Cs2PtF6 (P-3m1): theory against experiment

Highest zone-center phonon (calculated without LO-TO splitting). In the lab it is 590.7 cm⁻¹ (low-temperature Raman). Calculations give 578 cm⁻¹ with DFT (r2SCAN), 544 cm⁻¹ with DFT-PBE and 572 cm⁻¹ with DFT-PBEsol.

Lattice constant c. Measurements give 5.01 Å (trigonal) and 5.018 Å (298 K, powder X-ray diffraction). Calculations give 5.26 Å with DFT-PBE, 4.981 Å with DFT (r2SCAN), 5.006 Å with DFT-PBEsol and 5.131 Å with hybrid DFT (HSE06).

Lattice constant a. Measurements give 6.22 Å (trigonal) and 6.225 Å (298 K, powder X-ray diffraction). Calculations give 6.18 Å with DFT-PBEsol, 6.229 Å with DFT (r2SCAN), 6.35 Å with DFT-PBE and 6.288 Å with hybrid DFT (HSE06).